MoIr in R3̄m, #166 by revPBE (remark: doubtful: it includes the strain energy of another functional's geometry) => enthalpy of formation -0.1 eV per atom
SrCaF4 in P4/mmm by PBEsol => enthalpy of formation -3.9 eV per atom
tetragonal SnP by PET-MAD-S 1.6 (machine-learned potential) => enthalpy of formation 0.0 eV per atom
Fe₅CoRhPd₃ in P4mm, #99 by PET-OMat-S (machine-learned potential) => enthalpy of formation 0.0 eV per atom
Ti₃GaAl₂ in P2/m, #10 by MACE-MPA-0 (machine-learned potential) => enthalpy of formation -0.4 eV per atom
Ru₃Ga in P6₃/mmc, #194 by optB88-vdW (remark: doubtful: it includes the strain energy of another functional's geometry) => enthalpy of formation 0.1 eV per atom
Ti₂CTe₂ in I4/mmm, #139, sheet, number of layers: 1 by PET-MAD-S 1.6 (machine-learned potential) (remark: doubtful: it includes the strain energy of another functional's geometry) => enthalpy of formation -0.6 eV per atom
ordered CuHf₀.₅Zr₁.₅ in Cm, #8 by SevenNet-l3i5 (machine-learned potential) (remark: doubtful: it relaxed to a cell whose proportions differ from the given one's by over 8%) => enthalpy of formation -0.1 eV per atom
GeSiSO₃ in P1, #1 by PBEsol => enthalpy of formation -1.8 eV per atom
Cu2Sb-type MnAlGe by r²SCAN (remark: doubtful: it includes the strain energy of another functional's geometry) => enthalpy of formation -0.2 eV per atom
FeGa₃ in P4₂/mnm, #136 by AM05 (remark: doubtful: it includes the strain energy of another functional's geometry) => enthalpy of formation -0.3 eV per atom [experiment: formation enthalpy = -99.2 kJ/mol (powder, 298 K, direct synthesis calorimetry)]
Ga3P2As in P3m1 by PBE (remark: doubtful: it includes the strain energy of another functional's geometry) => enthalpy of formation -0.4 eV per atom
TaNbAsP in Imm2 by PET-OMat-S (machine-learned potential) => enthalpy of formation -0.8 eV per atom
ordered MoS₁.₇₅Se₀.₂₅ in Cm, #8 by PET-OMat-S+D3(BJ) (machine-learned potential) => enthalpy of formation -1.0 eV per atom
PdNiAgIn₂ in P3m1, #156 by PW91 (remark: doubtful: it includes the strain energy of another functional's geometry) => enthalpy of formation -0.1 eV per atom
ZrTiCS in R3m, #160 by vdW-DF-cx (remark: doubtful: it includes the strain energy of another functional's geometry) => enthalpy of formation -1.4 eV per atom
HfZr₅N₆ in P6̄m2, #187 by optB88-vdW => enthalpy of formation -2.0 eV per atom
Li7AgAuN3 in R3m by r²SCAN (remark: doubtful: it includes the strain energy of another functional's geometry) => enthalpy of formation -0.3 eV per atom
ordered Sc₀.₈In₀.₂N in C2/m, #12 by PET-MAD-S 1.6+D3(BJ) (machine-learned potential) => enthalpy of formation -1.8 eV per atom
ordered Zn₀.₇₅Cd₀.₂₅Cl₂ in R3̄m, #166, sheet, number of layers: 1 by PET-OMat-S+D3(BJ) (machine-learned potential) => enthalpy of formation -1.3 eV per atom
Zr₂PdZn in P4/mmm, #123 by PBEsol => enthalpy of formation -0.5 eV per atom
In₃P₂Sb in I4̄m2, #119 by LDA (remark: doubtful: it includes the strain energy of another functional's geometry) => enthalpy of formation -0.1 eV per atom
cubic spinel CdIn₂O₄ by LDA (remark: doubtful: it includes the strain energy of another functional's geometry) => enthalpy of formation -1.7 eV per atom
Ge2SeTe in P21/m by SevenNet-l3i5 (machine-learned potential) (remark: doubtful: it includes the strain energy of another functional's geometry) => enthalpy of formation -0.1 eV per atom
PtSSe in P21/m by PBE (remark: doubtful: it includes the strain energy of another functional's geometry) => enthalpy of formation -0.4 eV per atom
ZrTe₅ in Cmcm, #63 by MACE-MPA-0+D3(BJ) (machine-learned potential) => enthalpy of formation -0.5 eV per atom
SnSSe in P3m1, #156 by PBE+D3(BJ) => enthalpy of formation -0.4 eV per atom
ordered In₀.₈Al₀.₂P in R3m, #160 by PBEsol => enthalpy of formation -0.3 eV per atom
CoNiPtSi₆ in Imm2, #44 by PBEsol => enthalpy of formation -0.5 eV per atom
ordered TaPtS₀.₅Se₃.₅ in Pm, #6 by PBE+D3(BJ) => enthalpy of formation -0.5 eV per atom
ordered ZnS₀.₇₅Se₀.₂₅ in Cm, #8 by LDA (remark: doubtful: it includes the strain energy of another functional's geometry) => enthalpy of formation -0.7 eV per atom
Ca₂PdCd in Amm2, #38 by PBE => enthalpy of formation -0.5 eV per atom